DFT results

When the (100) surface of alpha-cristobalite SiO₂ in P4₁2₁2 (film thickness 7.6 Å) is calculated with revTPSS, the calculated smallest direct gap is 5.897 eV. In the lab, bulk SiO2 (P42/mnm) shows an optical gap of 8.75 eV (single crystal, 290 K, optical absorption threshold).
We ran PBEsol on the (010) surface of Na2ZnSnO4 in C2/m (6.3 Å film) and found that its surface energy is 1.24 J/m2.
When a 2D sheet of rhombohedral GeBiInTe₄ in R3m (2-layer) is calculated with rVV10, the mean distance to the nearest neighbour is 3.030 Å, the height between the outermost atoms is 24.61 Å and the mean spacing of the layers is 13.74 Å.
When the (110) surface of zinc-blende HfC in F-43m (10.7 Å film) is calculated with HSE06, the ionization energy is 3.60 eV.
When the (11-20) surface of trigonal Al₂InNP₂ in P3m1 (film thickness 7.5 Å) is calculated with PBEsol+D3(BJ) (remark: doubtful: it includes the strain energy of another functional's geometry), the surface energy is 0.61 J/m2.
When a neutral Cl monovacancy (next to 1 Cd and 2 Zn) in rhombohedral CdZn₃Cl₈ in R-3m (24 atoms per supercell, pure elements as reference) is calculated with r2SCAN (remark: doubtful: it includes the strain energy of another functional's geometry), the defect formation energy is 3.42 eV.
We ran PBE0@PBE on a (110)-oriented film of BaTe (thickness ≈ 10 Å, Sr substituted for the outermost Ba) and found that its calculated smallest direct gap is 3.315 eV.
When NbW2CN2 in P-6m2 is calculated with PBE, the density of states within about 0.2 eV of the Fermi level is 0.291 states/eV per atom.
When the (0001) surface of hexagonal PtMn₃ in P6₃/mmc (film thickness 7.9 Å) is calculated with LDA (remark: doubtful), the surface energy is 3.07 J/m2.
When an As-for-S substitution (4-fold site) in orthorhombic TaAgS₃ in Cmcm (1/18 substitution) is calculated with PET-OMAD-S (machine-learned potential), the substitution energy is 1.55 eV.
When an Al-for-Sn substitution (next to 2 S and 4 Se) in monoclinic SnSSe in C2 (1/8 substitution) is calculated with PBE0 (remark: doubtful: the step to a band edge, which was taken from another method's bands, may not hold here), the calculated gap between filled and empty levels is 0.000 eV.
We ran PBEsol on tetragonal WMoPbBaO₈ in I-4 and found that its energy of formation is -2.27 eV/atom.